DFT results

PbAl₂CGe (P3m1) by DFT (PBE) → density of states within about 0.2 eV of the Fermi level 0.237 states/eV per atom
GdMoO4F (P21/c) by PBE+U → lattice constant a 5.309 Å, lattice constant b 12.54 Å, lattice constant c 6.813 Å, β of the conventional cell 113.0 °
YAl3O6 (C2/m), -1.2% biaxial strain in the (001) plane by GLLB-SC (remark: doubtful) → hole mass (harmonic mean over directions) 1.810 m_e
TaNb₂CN₂ (C2), (100) plane strained biaxially by +3.6%, remaining dimensions unchanged by DFT-LDA → energy relative to the unstrained cell 62.16 meV/atom, mean in-plane stress, positive in tension 23.93 GPa
BaZnSe2 (P3m1), at 1 GPa by HSE06@PBE → calculated smallest direct gap 1.829 eV
ordered Ta₀.₅Nb₀.₅Si₀.₇₅Ge₀.₂₅ (Pm), under biaxial strain of -0.75% in the (001) plane by PET-OMat-S (machine-learned potential) → energy relative to the unstrained cell 0.779 meV/atom, mean in-plane stress, positive in tension -1.026 GPa
NbGeSb (P4/nmm), +3% uniaxial strain along [110] by DFT (PBEsol) → mean transverse strain -0.463 %
Na₂NbNO₆ (R32), at 10 GPa by HSE06@PBE → calculated smallest direct gap 3.578 eV
KLiSe (P4/nmm), +1.6% uniaxial strain along [100] by HSE06 hybrid DFT → calculated band gap 3.60 eV
ordered Si₀.₅Ge₀.₅ (R3̄m), +2% uniaxial strain parallel to [112̄0] by PET-MAD-S 1.6 (machine-learned potential) → lowest optical phonon at the zone centre (negative if imaginary) 90.44 cm⁻¹
AgIn₂ (I4/mmm), initial structure: Fmmm by PET-OMat-S (machine-learned potential) → volume 23.6 Å³/atom; vs expt.: AgIn2 (I4/mcm): volume = 22.17 Å³/atom (diffraction)
LaRh₃Ga₂ (P6/mmm), under biaxial strain of -2% in the (0001) plane by DFT (PBEsol) (remark: doubtful: the k-mesh, or the interpolation on it, may be too coarse) → density of states within about 0.2 eV of the Fermi level 0.610 states/eV per atom
NaYC2O6 (C2), +1.6% uniaxial strain along [100] by MACE-MPA-0 (machine-learned potential) → energy relative to the unstrained cell 0.707 meV/atom, uniaxial stress, positive in tension 1.129 GPa
Rh (Fm3̄m) by AM05 → density of states within about 0.2 eV of the Fermi level 1.291 states/eV per atom, mean Fermi velocity 6.174 10⁵ m/s
AlN, ultrathin sheet, uniaxial strain of -1.6% parallel to the shortest primitive vector by DFT (PBEsol) → calculated band gap 3.00 eV
SnCdZn2O4 (Pm) by optB88-vdW → calculated smallest direct gap 1.447 eV